DFT results

| Compound | Symmetry | Case | Method | Result | observed |
|---|---|---|---|---|---|
| K3Bi2O2F5 | No. 63 | NM calculation | r²SCAN | calculated band gap 4.16 eV | - |
| Cr3P | No. 223 | - | PBE | energy of formation -0.35 eV/atom | Cr3P (I-4): formation enthalpy -184.2 kJ/mol, or -0.4774 eV/atom (powder, 298.15 K, Knudsen effusion and DSC) |
| LuCuS2 | No. 14 | - | r²SCAN | density 7.06 g/cm³; cohesive energy 5.05 eV/atom | - |
| KOCN | No. 160 | - | r²SCAN | calculated band gap 4.87 eV | - |
| CuScS2 | No. 156 | - | r²SCAN | bulk modulus 91 GPa | - |
| CsBC2O6 | No. 9 | - | PBE | calculated band gap 5.35 eV | - |
| V2O5 | No. 43 | - | r2SCAN+U | calculated least direct gap 3.23 eV | V2O5 (Pmmn): smallest direct gap 2.3 eV (powder, diffuse reflectance) |
| TmPaTc2 | No. 225 | - | r²SCAN | volume 19.5 Å³/atom | - |
| KBaIrP2 | Cmcm | - | PBE | volume 25.5 Å³/atom | - |
| K2CO3 | No. 194 | - | PBE | net moment 0.00 μB/atom | - |
| Sc2ZnGa | Cmcm | - | r²SCAN | net moment 0.00 μB/atom | - |
| GdPtP | No. 187 | - | PBEsol with Hubbard-I f levels | calculated gap in the Hubbard-I limit, where it is zero or a 4f level sets it 0.0 eV | - |
| CsCrF4 | No. 189 | - | r2SCAN+U | volume 17.3 Å³/atom | volume 17.28 Å³/atom (293 K, diffraction) |
| LiCa2Ga | Fm-3m | - | r²SCAN | volume 26.1 Å³/atom | - |
| Sc2MnIr5B2 | No. 127 | - | PBE | volume 13.6 Å³/atom | - |
| Mg2NiFeO4 | No. 74 | - | r2SCAN+U | largest atomic moment 3.46 μB; magnetisation 0.92 T; lead of parallel spins over the best other order 2 meV per magnetic atom | - |